formula; space group; case; expt.; method; remark; result
Sc2FeIn; P4/mmm; -; -; WC; -; "average DOS within approximately ±0.2 eV of the Fermi level 0.412 states/eV per atom; ⟨vF⟩ 4.329 10⁵ m/s"
CuSbAs2; I-42d; biaxial ε∥ = -3%, (001) plane; -; PBEsol; -; "average DOS within approximately ±0.2 eV of the Fermi level 0.210 states/eV per atom; strain energy 11.70 meV/atom; half-trace of the in-plane stress tensor (compression negative) -2.633 GPa"
Te; R-3; -; Te (hexagonal, P3121): band gap = 0.34 eV; HSE06; -; computed band-gap energy 1.46 eV
Ni12AlBi3; P4/mmm; -; -; vdW-DF-C09; doubtful: it includes the strain energy of another functional's geometry; formation energy 0.09 eV/atom
TaTi2S2Se4; Cm; biaxial ε∥ = -1.5%, (001) plane; -; HSEsol; -; computed band-gap energy 0.00 eV
Sr2Pt3CdSb4; P-4m2; -; -; PET-OMat-S (machine-learned potential); -; lowest ω_opt(Γ) (< 0 if imaginary) -39.83 cm-1
C3S2; Cmce; -; -; r²SCAN; -; CBM effective mass 1.36 m_e
Ca2SnTe3; P-3m1; -; -; PBEsol; -; computed band-gap energy 1.14 eV
Cr3Mo3Ge2; R32; -; -; r²SCAN; -; formation energy 0.00 eV/atom
Pb2HgSnS4; Pmm2; -; -; r²SCAN; -; "density ρ 7.248 g/cm3; avg. NN distance rNN 2.846 Å; lattice constant a 4.092 Å; unit cell dimension b 5.877 Å; length of lattice vector c 8.211 Å; ⟨dNN⟩ (Hg site, 6-fold coordination) 2.853 Å"
Ta2Ru; C2/m; +2.4% [100] uniaxial strain; -; TM; -; average DOS within approximately ±0.2 eV of the Fermi level 0.659 states/eV per atom
Fe3Pt; Immm; -; -; RPA@PBEsol; doubtful: it includes the strain energy of another functional's geometry; formation energy -0.15 eV/atom
Ru2CuAl; P4/mmm; -; -; HSE06; -; average DOS within approximately ±0.2 eV of the Fermi level 0.441 states/eV per atom
IrSn2; Fm-3m; biaxial ε∥ = -0.75%, (110) plane; unstrained IrSn2 (Fm-3m): volume = 21.22 Å³/atom (diffraction); MS1; -; mean atomic volume 21.1 Å3/atom
BaSrTi2O6; P4mm; -; -; rigid-ion Morse (force field); doubtful; mean atomic volume 12.4 Å3/atom
Ti4Mn3Fe; P4/mmm; -; -; PET-OMat-S (machine-learned potential); without LO-TO splitting; top zone-centre optical mode 325 cm-1
Nb3TaMo4; P4/mmm; -; -; MACE-MPA-0 (machine-learned potential); -; bulk modulus 259 GPa
Cu2CaGeSe4; I-42m; -; -; HSE06; -; computed minimum direct energy gap 1.838 eV
LaPtAs; I4_1md; -; -; r²SCAN; -; formation energy -1.45 eV/atom
cubic Laves phase YbPt2; -; -; -; r²SCAN; doubtful: two programs disagree under PBEsol; average DOS within approximately ±0.2 eV of the Fermi level 0.708 states/eV per atom
litharge (PbO); -; -1% [100] uniaxial strain; unstrained PbO (α-PbO litharge, tetragonal, P4/nmm): band gap = 1.92 eV; MN15; -; computed band-gap energy 3.40 eV
V2Fe; P-3m1; lattice parameters set to V2Ru values; -; r²SCAN; doubtful; net magnetic moment μ 0.07 μB/atom
Cu6In2SnSb; Pmm2; lattice parameters set to Ni6In2SnSb values; -; r²SCAN; -; "avg. NN distance rNN 2.477 Å; ⟨dNN⟩ (Cu site, 11-fold coordination) 2.673 Å"
MgPd5In2; I4/mmm; -; -; HSE06; -; formation energy -0.71 eV/atom
Li2Al2SeS3; Fmm2; P1-ordered, unlike-pair fraction 67%; -; HSE06; -; computed band-gap energy 3.78 eV
Sr2Au2Bi; Immm; -; -; PBEsol; without LO-TO splitting; top zone-centre optical mode 140 cm-1
Lu3AlO6; Cmc2_1; -; -; MACE-MPA-0 (machine-learned potential); -; formation energy -3.67 eV/atom
Ca5O4Se; C2/m; -; -; r²SCAN; -; computed band-gap energy 2.30 eV
V4Fe5Ge; P4/mmm; -; -; PET-OMat-S (machine-learned potential); -; lowest ω_opt(Γ) (< 0 if imaginary) 72.46 cm-1
InVO4; I4_1/a; +4.5% [100]/[001] shear strain; -; r²SCAN; doubtful; direction-averaged hole mass mh (harmonic mean) 1.894 m_e
V3Mo3Ge2; Pmm2; -; -; AM05; -; average DOS within approximately ±0.2 eV of the Fermi level 0.420 states/eV per atom
C10H18Br2N4O2Sn; P-1; -; -; r²SCAN+D3(BJ); -; "density ρ 2.075 g/cm3; avg. NN distance rNN 1.188 Å; lattice constant a 6.966 Å; unit cell dimension b 7.423 Å; length of lattice vector c 8.319 Å; O-site bond distance averaged over the first neighbor shell 1.273 Å"